Relaxed structures from a DFT study of AlP (F-43m) with Te on 6.25% of the P sites (1.5×10²¹ cm⁻³); periodic array of neutral dopants, at the undoped r2SCAN lattice

They can include metastable forms, forms that only their symmetry keeps from distorting, and reference structures, such as a clean host or a free molecule. Many lattices were held, and may come from another functional.

A doped cell (Al16P15Te), relaxed in r2SCAN on the undoped crystal's lattice:
{"group": "I-43m", "cell": {"a": 10.957}, "sites": [["Al", "8c", 0.14, 0.14, 0.86], ["Al", "24g", 0.1239, 0.1239, 0.3758], ["P", "6b", 0, 0, 0.5], ["P", "24g", 0.0016, 0.2525, 0.2525], ["Te", "2a", 0, 0, 0]]}
